First-principles data

L10 iron platinum by vdW-DF3-opt2 -> local spin moment on Fe 2.92 μB, local spin moment on Pt 0.00 μB; vs experiment: ordered moment = 2.8 μB (for Fe, by neutron diffraction, on a bulk sample)
copper iron selenide (CuFeSe2) in P-42m, tetragonal by PBEsol -> local spin moment on Fe 2.50 μB
rhombohedral bismuth ferrite by revTPSS -> local spin moment on Fe 3.57 μB; vs experiment: ordered moment = 3.75 μB (R3c, for Fe)
bismuth iron molybdate (Bi3FeMo2O12) in C2/c, monoclinic by HSEsol -> local spin moment on Fe 3.85 μB